First-principles data

hafnium monosulfide (HfS) (P-6m2), cell parameters taken from TiS; revTPSS; density of states within about 0.2 eV of the Fermi energy: 0.070 states/eV per atom
BaAu2S2 (I4/mmm); GGA-PBE (remark: without LO-TO splitting); highest Γ-point phonon frequency: 221 1/cm
NiS (P42/mmc); GGA-PBEsol; shear modulus (VRH average): 22.00 GPa; Hill-averaged Young's modulus: 62.24 GPa; elastic stiffness c11: 187.0 GPa; elastic stiffness c12: 42.28 GPa; elastic stiffness c13: 109.1 GPa; elastic stiffness c33: 252.3 GPa
HfCo2Si2 (I4/mmm); PET-OMAD-S (machine-learned potential); elastic Debye temperature θD: 476.9 K
zinc blende cadmium(II) selenide, at p = 4 GPa; LDA; volume per atom: 25.9 Å3/atom; vs measured: CdSe (P63mc) at ambient pressure: volume 28.05 Å³/atom (diffraction)
zinc-blende CdTe (F-43m); PBEsol on HSE06 bands with spin–orbit coupling; isotropically averaged electron mobility μe at room temperature: 1284 cm² V⁻¹ s⁻¹; average electron mobility μe parallel to the strain plane at room temperature: 1284 cm² V⁻¹ s⁻¹; electron drift mobility at room temperature, perpendicular to the strain plane: 1284 cm² V⁻¹ s⁻¹; orientation-averaged mobility of holes at room temperature: 100.7 cm² V⁻¹ s⁻¹; average hole drift mobility in the plane of strain at room temperature: 100.7 cm² V⁻¹ s⁻¹; hole mobility μ⊥ at room temperature (perpendicular to the strain plane): 100.7 cm² V⁻¹ s⁻¹; vs measured: electron mobility 1000 cm²/(V s) (298 K), hole mobility 100 cm²/(V s) (300 K, undoped)
B11 TiAu (P4/nmm); GGA-PBEsol; D_calc: 12.40 g/cm3; mean nearest-neighbour (NN) spacing: 2.701 Å; cell length a: 3.303 Å; lattice parameter c: 6.012 Å; avg. NN distance at the Au site (12 neighbors): 2.909 Å; vs measured: a = 3.335, c = 6.028 Å
Nb4Si2CN (P-3m1); r²SCAN; ΔEf: -0.70 eV/atom
TiSiC2 (P3m1), +2.25% uniaxial strain along [11-20]; LDA (remark: doubtful: the k-points may have missed a band edge, or a crossing of bands); effective mass of electrons: 0.30 m_0
Sc2AlN3 (I4/mmm); TPSS (remark: doubtful: the gap is so narrow that the bands may be inverted); effective mass of electrons: 0.21 m_0
rock salt zirconium(III) nitride, +1.5% strain along the [110] axis, no transverse cell relaxation; GGA-PBEsol; room-temperature resistivity: 12.2 μΩ-cm; vs measured: unstrained ZrN (cubic (A1), Fm-3m): resistivity 13.6 μΩ cm
trinickel disulphide (Ni3S2) (R32); GGA-PBEsol; density of states within about 0.2 eV of the Fermi energy: 0.387 states/eV per atom; shear modulus (VRH average): 62.12 GPa; Hill-averaged Young's modulus: 163.5 GPa; elastic stiffness c11: 244.4 GPa; elastic stiffness c12: 135.4 GPa; elastic stiffness c13: 84.39 GPa
L10 TiGa; r²SCAN; ab-plane electron-phonon resistivity at room temperature: 12.39 μΩ-cm; phonon-limited resistivity along the c axis at room temperature: 27.03 μΩ-cm; λep: 0.344; electron mean free path λ (300 K): 7.084 nm
AlAg (R-3m); GGA-PBEsol; density of states within about 0.2 eV of the Fermi energy: 0.333 states/eV per atom; Fermi velocity averaged over the Fermi surface: 9.796 10⁵ m/s
CaPd2As2 (I4/mmm), cell parameters taken from SrPd2As2; r²SCAN; density of states within about 0.2 eV of the Fermi energy: 0.380 states/eV per atom
LiNbO2 (P63/mmc), +0.75% biaxial strain in the (0001) plane; GGA-PBEsol; strain-induced change in total energy: 1.553 meV/atom; mean in-plane stress (negative in compression): 4.011 GPa